First-principles data

Ca4AuCu (#97), +2% isotropic strain within the (001) plane by r2SCAN => frequency of the lowest Γ-point optical mode (negative values denote imaginary frequencies) -49.81 cm-1
V2IrC (#160), +0.5% uniaxial strain parallel to [11-20] by PET-OMat-S (machine-learned potential) => atomic volume 11.6 Å³ per atom
LiLa2AuO2Te2 (#115), +1.5% isotropic strain within the (001) plane by r2SCAN => out-of-plane strain ε_⊥ for the (001) orientation -1.732 %
InPtPd2 (P4/mmm) by HSE06 => calculated band gap 0.00 eV
Hf3S2Se2Te2 (#156) by vdW-DF3-opt1 => heat of formation -1.30 eV per atom
Be2Zn3Se5 (#160) by MACE-MPA-0 (machine-learned potential) => heat of formation -0.71 eV per atom
V5Mo3 (Pmm2) by r2SCAN => electron-phonon coupling constant λ 0.665, electron mean free path λ (300 K) 4.383 nm
RuGe (P6/mmm), on the lattice of FeGe by r2SCAN+rVV10 => magnetization M 0.44 μB/atom
NiCu (#221) by HISS => calculated band gap 0.00 eV
Zn2AlBiO6 (R3), -2% biaxial strain in the (11-20) plane by r2SCAN => c lattice constant 13.66 Å, mass per unit volume 7.272 g/cm^3, mean NN distance 1.943 Å, smallest first-neighbour distance of zinc 1.979 Å, out-of-plane strain ε_⊥ for the (11-20) orientation 1.598 %
Zr3Te4Se2 (#8) by LDA => heat of formation -1.09 eV per atom
PbSe2 (#140) by r2SCAN (remark: doubtful: the cell may not be fully relaxed; without LO-TO splitting) => highest optical phonon frequency at Γ 271 cm-1
α-nitrogen (N), pressurized to 4.5 GPa by rVV10 => calculated band gap 6.25 eV; vs experiment: N2 (Pa-3): optical gap 8.5 eV (film, 6 K, VUV absorption)
Co3Si (#225) by HSE06 => average DOS within approximately ±0.2 eV of the Fermi level 0.374 states/eV per atom, spin polarisation of the electronic states near the Fermi level -34.01 %, maximum spin magnetic moment on a single atom 1.991 Bohr magnetons
L10 TaIr by vdW-DF3-opt1 => bulk modulus B_0 294 GPa
TaAu2Al (#194) by HSE06 => calculated band gap 0.00 eV
HfO2 (#137), +1% uniaxial strain parallel to [110] by PBEsol => calculated band gap 4.53 eV; vs experiment: unstrained HfO2 (phase not stated): band gap 6.0 eV
Ba5PbSr2Ta4O18 (#174) by PBEsol (remark: doubtful: the cell and its end members may not have kept one structure) => E_mix (ref. Ba3SrTa2O9 and Pb3SrTa2O9, both P63/m) 8.152 meV/atom
GeTe2 (#164) by r2SCAN => average DOS within approximately ±0.4 eV of the Fermi level 0.587 states/eV per atom
Li2CdGeSe2Te2 (#5) by LDA => atomic volume 26.2 Å³ per atom
H (#205), pressurized to 3 GPa by SCAN+rVV10 (remark: doubtful: the pseudopotential, basis or grid may have caused an error) => atomic volume 6.5 Å³ per atom
Co3Ag2Ni3 (#156) by PBEsol => elastic constant C13 107.6 GPa, elastic constant C33 310.7 GPa, elastic constant C44 42.28 GPa, maximum spin magnetic moment on a single atom 1.776 Bohr magnetons, Hill-averaged Poisson ratio 0.342, speed of sound (longitudinal, polycrystalline) 5.323 km s⁻¹
BaPb3Se4 (#65), at the lattice parameters of SrPb3Se4 by HSE06 (remark: without LO-TO splitting) => highest optical phonon frequency at Γ 160 cm-1
HfTi2N2 (#71) by HSE06 => average DOS within approximately ±0.2 eV of the Fermi level 0.272 states/eV per atom, Hill shear modulus 151.7 GPa, VRH-averaged elastic modulus E 369.2 GPa, Hill-averaged Poisson ratio 0.217, speed of sound (longitudinal, polycrystalline) 7.144 km s⁻¹, polycrystalline transverse sound velocity 4.294 km s⁻¹